Computed values

We ran DFT-PBEsol on monoclinic ordered Hf0.5Zr0.5O2 (space group Pc) and found that its cell volume per atom is 11.1 Å^3/atom.
When trigonal SnGe9Si2 (space group P3m1) (biaxial ε∥ = +1.2%, (0001) plane) is calculated with CHGNet 0.3.0 (machine-learned potential), the cell volume per atom is 24.3 Å^3/atom.
We ran DFT (r2SCAN) on PbSnSSe (space group Amm2) (at 4 GPa) and found that its cell volume per atom is 24.6 Å^3/atom.
When anhydrite (calcium sulfate) (biaxial ε∥ = -2.4%, (001) plane) is calculated with DFT-PBEsol, the a-axis lattice constant is 6.826 Å, the b-axis length is 6.035 Å, the length of lattice vector c is 7.058 Å, the density is 3.110 g/cm³, the avg. NN distance rNN is 1.628 Å and the minimum distance from Ca to its nearest neighbors is 2.362 Å. Measurements on CaSO4 (Cmcm) find a = 6.992, b = 6.241, c = 7 Å (diffraction, on the paper's own axes). Measurements on unstrained CaSO4 (CaSO4 II (anhydrite), Cmcm) find a density of 2.96 g/cm³.
When trigonal GaAlBN3 (space group P3m1) is calculated with PET-MAD-S 1.6 (machine-learned potential), the softest optical mode frequency at q = 0 (negative if unstable) is 91.55 cm^-1.
When orthorhombic tantalum pentoxide (space group Pmm2) (biaxial ε∥ = -3%, (001) plane) is calculated with HSE06@PBE, the calculated smallest valence-to-conduction band gap at the same k-point is 4.584 eV. As measured, unstrained Ta2O5 (Amm2) has a band gap of 4.0 eV (powder, diffuse reflectance).
When AgAu2N (space group P4/mmm) is calculated with DFT-PBE (remark: doubtful: it includes the strain energy of another functional's geometry), the formation energy per atom is 0.81 eV/atom.
We ran DFT (r2SCAN) on trigonal La2MgIn9 (space group P-3m1) and found that its electronic density of states near the Fermi level (within about 0.4 eV) is 0.459 states/eV per atom.
We ran SevenNet-0+D3(BJ) (machine-learned potential) on orthorhombic KScHf2O6 (space group Amm2) and found that its formation energy per atom is -3.23 eV/atom.
We ran DFT-PBE on monoclinic thallium tellurite (space group C2/m) (remark: doubtful) and found that its reciprocal of the direction-averaged inverse hole effective mass is 1.247 m_e.
When monoclinic In2Hf2O7 (space group C2/m) is calculated with SevenNet-l3i5 (machine-learned potential) (remark: without LO-TO splitting), the top zone-centre optical mode is 876 cm^-1.
When rhombohedral In6WO12 (space group R-3) (uniaxially strained by +2% along [11-20]) is calculated with CHGNet 0.3.0 (machine-learned potential), the cell volume per atom is 12.9 Å^3/atom. Experiment gives unstrained In6WO12 (R-3) a volume of 12.19 Å³/atom (diffraction).
When rhombohedral ordered ScIn1.5Ga1.5O6 (space group R3) (fixed Sc2Al3In3O12 cell) is calculated with DFT-PBEsol, the avg. NN distance rNN is 1.971 Å and the average of the 6 shortest interatomic distances from the Ga site is 1.994 Å.
We ran GW (G0W0 from PBE) on orthorhombic titanium orthosilicate (space group Cmmm) (fixed GeSiO4 cell) and found that its calculated energy gap is 3.00 eV.
When orthorhombic Co4Pt2TiNiAl8 (space group Imm2) is calculated with DFT-PBE, the maximum distance from Ni to its first-shell neighbors is 2.831 Å.
When tetragonal YGaAlN3 (space group I4mm) is calculated with DFT-PBEsol, the cell volume per atom is 11.1 Å^3/atom.